β-BBO (BaB2O4): calculated and measured properties

C33
- calculated, r²SCAN: 55.7 GPa
- lab: 53.3 GPa (β, single crystal, 298 K)

Volume
- calculated, PET-OMat-S (machine-learned potential): 14.41 Å³/atom
- calculated, r²SCAN: 13.79 Å³/atom
- calculated, r²SCAN+rVV10: 13.5 Å³/atom
- calculated, HSE: 14.01 Å³/atom
- calculated, GGA-PBEsol: 13.56 Å³/atom
- lab: 13.84 Å³/atom (123 K, diffraction)
- lab: 13.88 Å³/atom (223 K, diffraction)
- lab: 13.66 Å³/atom (163 K, diffraction)

Static dielectric constant
- calculated, GGA-PBEsol: 8.191
- calculated, r²SCAN: 7.58
- calculated, HSE: 8.2
- lab: 8.1 (β, single crystal, along c, unclamped (constant stress))
- lab: 6.7 (β, single crystal, in the basal plane, unclamped)

Band gap
- calculated, DD-r²SCANH with spin-orbit coupling: 8.70 eV
- calculated, TASK: 7.52 eV
- calculated, r²SCAN+rVV10: 5.44 eV
- calculated, M11: 11.69 eV
- calculated, DFT-LDA: 4.67 eV
- calculated, HSE06 with spin-orbit coupling: 6.61 eV
- calculated, r²SCAN+D3(BJ): 5.46 eV
- calculated, HSE: 6.61 eV
- calculated, rev-vdW-DF2: 4.90 eV
- calculated, r²SCAN: 5.46 eV
- calculated, GGA-PBEsol: 4.86 eV
- lab: 6.2 eV (β)
- lab: 6.24 eV (β, single crystal, 298 K, indirect, optical absorption edge)
- lab: 6.43 eV (β, single crystal, 298 K, direct)

Density
- calculated, r²SCAN+rVV10: 3.92 g/cm³
- calculated, HSE: 3.77 g/cm³
- calculated, r²SCAN: 3.83 g/cm³
- lab: 3.74 g/cm³
- lab: 3.85 g/cm³ (β, calculated from X-ray cell, X-ray diffraction)
- lab: 3.849 g/cm³ (β)

C12
- calculated, r²SCAN: 68.9 GPa
- lab: 60.3 GPa (β, single crystal, 298 K)

Young's modulus
- calculated, r²SCAN: 33 GPa
- lab: 30 GPa (β)

Shear modulus
- calculated, r²SCAN: 12 GPa
- lab: 11 GPa (β)

Lattice constant a
- calculated, r²SCAN: 12.57 Å
- lab: 12.532 Å (β, single crystal)